Simulation summary

Within RPBE, the Sr-Ag compound SrAg2 (Imma) is found to have a near-Fermi-level density of states (DOS, window half-width ≈ 0.2 eV) of 0.363 states/eV per atom. zinc-blende SnC was studied in DFT-LDA, where its V/N equals 15.2 A^3/atom. Within HSE, a (010)-oriented surface of tantalum vanadium oxide (TaVO5) (P21/m) (9.3 Å film) is found to have a computed energy band gap of 2.62 eV. Within GGA-PBEsol, the neutral Ga vacancy (VGa) in InGaPAs (I212121) (32-atom cell, from the pure elements) is found to have an E_form of 3.49 eV. Within GFN1-xTB (tight binding), wurtzite SiGe (P63mc) is found to have a Hill shear modulus of 37.81 GPa, a Hill Young's modulus E_H of 97.24 GPa, an elastic stiffness c11 of 132.5 GPa, an elastic stiffness c12 of 52.84 GPa, an elastic stiffness c13 of 40.08 GPa and an elastic stiffness c33 of 150.3 GPa. Within GGA-PBEsol, a neutral interstitial H atom (H(i)) in L12 Cu3Au (Pm-3m) (32-atom cell, Cu-rich) (remark: doubtful: it includes the strain energy of another functional's geometry) is found to have an E_form of 0.15 eV. gamma-TiAl (P4/mmm) was studied in GGA-PBE, where its lattice parameter along the a axis equals 2.824 Å, its lattice constant c equals 4.064 Å, its D_calc equals 3.834 g/cm^3, its nearest-neighbor distance averaged over all atoms equals 2.824 Å and its shortest interatomic distance equals 2.824 Å. In experiments on TiAl (L1_0, P4/mmm), the density is 3.89 g/cm³. In experiments on TiAl (tetragonal P4/mmm), a = 2.831, c = 4.067 Å (phase in multiphase Ta-doped Ti-Al alloy, XRD Rietveld refinement). Within r²SCAN, a neutral Tl-on-Cu antisite in Cu2TlTe2 (I4/mmm) (25-atom cell) is found to have a near-Fermi-level density of states (DOS, window half-width ≈ 0.4 eV) of 0.362 states/eV per atom. Te-site Nb (NbTe) in Li2ZrTeO6 (R3) (1 in 4) was studied in GGA-PBE (remark: doubtful), where its substitutional energy equals -4.02 eV. A (010)-oriented surface of indium gallium arsenide (In3GaAs4) (Cm) (6.3 Å film) was studied in GGA-PBEsol, where its computed energy band gap equals 0.32 eV. Measurements on bulk In0.75Ga0.25As (alloy, F-43m) find a band gap of 0.57 eV (12 K, band-to-band photoluminescence peak). Within r²SCAN, a (010)-oriented surface of sodium yttrium scandium sulfide (NaY2ScS4) (C2/m) (7.7 Å film) is found to have a work function φ of 2.71 eV. lanthanum cobalt germanide (LaCo2Ge2) (I4/mmm) was studied in GGA-PBE, where its near-Fermi-level density of states (DOS, window half-width ≈ 0.2 eV) equals 0.894 states/eV per atom. Within HSE06@PBE, the (11-20) surface of Li2TaNbO6 (R-3) (7.8 Å film) is found to have a valence band maximum below the vacuum level of 8.11 eV. Ni was studied in WC, where its net spin moment equals 0.62 μ_B/atom. As measured, it has a saturation moment per atom of 0.6 μB (bulk value). Within r²SCAN, a (100)-oriented surface of Mg-Sc-Ga compound MgSc2Ga2 (P4/mbm) (7.2 Å film) is found to have a near-Fermi-level density of states (DOS, window half-width ≈ 0.2 eV) of 0.867 states/eV per atom. tantalum vanadium oxide (Ta2VO6) (P42/mnm) was studied in GGA-PBEsol (remark: not the ground state), where its lattice parameter along the a axis equals 4.763 Å and its lattice constant c equals 8.992 Å. Experiment gives it a = 4.758, c = 9.159 Å (trirutile).